DFT-PBEsol run on Hf2V3Mn [R-3m] (remark: without LO-TO splitting) finished: highest zone-center phonon frequency = 328 cm⁻¹
rVV10 run on HfSn₂S₄Se₂ [Cm], +2.4% (001) biaxial strain (remark: without LO-TO splitting) finished: highest zone-center phonon frequency = 293 cm⁻¹
DFT-HSE06 run on PtAg₂Cu intermetallic [Cmmm] (remark: without LO-TO splitting) finished: highest zone-center phonon frequency = 214 cm⁻¹
r²SCAN+D3(BJ) run on molybdenum chloride (MoCl₆) [P-31m] (remark: without LO-TO splitting) finished: highest zone-center phonon frequency = 388 cm⁻¹
PET-OMAD-S (machine-learned potential) run on Ba2SrB2O6 [R-3m] (remark: without LO-TO splitting) finished: highest zone-center phonon frequency = 1199 cm⁻¹
MACE-MPA-0 (machine-learned potential) run on Au₆LiAg intermetallic [Cmmm], -0.75% uniaxial deformation along [010] (remark: without LO-TO splitting) finished: highest zone-center phonon frequency = 249 cm⁻¹
DFT-PBEsol run on Ba2Au [R-3m] (remark: without LO-TO splitting) finished: highest zone-center phonon frequency = 88 cm⁻¹
PET-OMat-S (machine-learned potential) run on TiCu2Al3 [P4/mmm] (remark: without LO-TO splitting) finished: highest zone-center phonon frequency = 309 cm⁻¹
DFT-PBEsol run on MgCd₂Sn intermetallic [P4/mmm] (remark: without LO-TO splitting) finished: highest zone-center phonon frequency = 187 cm⁻¹
r²SCAN+D3(BJ) run on Nb2SnSSe5 [P3m1] (remark: without LO-TO splitting) finished: highest zone-center phonon frequency = 348 cm⁻¹
DFT-PBEsol run on lutetium niobium oxide (LuNbO₄) [P2/c] (remark: without LO-TO splitting) finished: highest zone-center phonon frequency = 794 cm⁻¹
DFT (LDA) run on CuGa₃As₂Se₂ [P-4m2] (remark: without LO-TO splitting) finished: highest zone-center phonon frequency = 283 cm⁻¹
DFT (LDA) run on tin lead selenide (SnPb₅Se₆) [P-31m] (remark: without LO-TO splitting) finished: highest zone-center phonon frequency = 151 cm⁻¹
DFT (LDA) run on InSn intermetallic [P4/mmm], -1% uniaxial deformation along [100] (remark: doubtful: the k-mesh, or the interpolation on it, may be too coarse; without LO-TO splitting) finished: highest zone-center phonon frequency = 94 cm⁻¹
PET-OMAD-S (machine-learned potential) run on HgSbAs [P3m1] (remark: without LO-TO splitting) finished: highest zone-center phonon frequency = 178 cm⁻¹
SevenNet-l3i5+D3(BJ) (machine-learned potential) run on SnCdHg3S5 [R3m] (remark: without LO-TO splitting) finished: highest zone-center phonon frequency = 292 cm⁻¹
rVV10 run on ordered AlSCl₀.₅Br₀.₅ [Cm] (remark: without LO-TO splitting) finished: highest zone-center phonon frequency = 532 cm⁻¹
PET-OMAD-S (machine-learned potential) run on sodium potassium sulfide (NaKS) [P4/nmm] (remark: without LO-TO splitting) finished: highest zone-center phonon frequency = 252 cm⁻¹
HISS run on barium strontium tantalum oxide (Ba₃SrTa₂O₉) [P-3m1], -1.2% (10-10) biaxial strain (remark: without LO-TO splitting) finished: highest zone-center phonon frequency = 883 cm⁻¹
DFT (LDA) run on L12 TiPt₃ [Pm-3m], same cell size and shape as HfPt₃ (remark: without LO-TO splitting) finished: highest zone-center phonon frequency = 149 cm⁻¹
DFT-PBEsol run on SrSnO3 [Cmcm], +1.6% uniaxial strain along [100], other dimensions held (remark: without LO-TO splitting) finished: highest zone-center phonon frequency = 646 cm⁻¹
PET-MAD-S 1.6 (machine-learned potential) run on wurtzite GaAs [P6₃mc], applied [0001]–[11-20] shear of +6.75% (remark: without LO-TO splitting) finished: highest zone-center phonon frequency = 263 cm⁻¹ [lab value: GaAs (P63mc): highest zone-centre phonon = 267 cm⁻¹ (nanostructure, Raman scattering at room temperature)]
DFT-HSE06 run on ordered Hf₀.₇₅Zr₀.₂₅ [P-6m2] (remark: without LO-TO splitting) finished: highest zone-center phonon frequency = 132 cm⁻¹
DFT-HSE06 run on L21 ScCu₂In, +1% (001) biaxial strain (remark: without LO-TO splitting) finished: highest zone-center phonon frequency = 234 cm⁻¹